Calculated properties

| compound | space group | case | theory | remark | result | lab value |
|---|---|---|---|---|---|---|
| Sr3SnZr2O9 | Cmmm | under an applied pressure of 12 GPa | DFT (r2SCAN) | - | conduction-band effective mass 0.83 m₀ | - |
| Ni5Ge3 | C2/c | under biaxial strain of -1% in the (100) plane | DFT (PBEsol) | - | longest center-to-vertex distance in the Ge coordination polyhedron 2.662 Å; strain perpendicular to the (100) plane 1.012 % | - |
| Ni3Cu3Sn2 | Pmm2 | -0.5% uniaxial strain along [001] | DFT (PBEsol) | - | cell volume per atom 13 Å3/atom | - |
| SnSiO4 | Cmmm | - | rigid-ion Morse (force field) | - | bulk modulus 259 GPa | - |
| LiSbTe2 | P-3m1 | -3% [0001] uniaxial strain | PBE+D3(BJ) | - | theoretical bandgap 0.5 eV | - |
| Sc3AlN4 | C2/m | shear strain of +2.25% between the [100] and [010] directions | DFT (PBE) | - | theoretical bandgap 0.3 eV | - |
| Ge2HfTiO6 | P4/mmm | - | DFT (r2SCAN) | doubtful | hole effective mass (harmonic mean over directions) 1.551 m₀ | - |
| PbZrO3 | I4/m | - | DFT (r2SCAN) | - | cell volume per atom 17 Å3/atom | PbZrO3 (Pbam): volume 14.25 Å³/atom (300 K, diffraction) |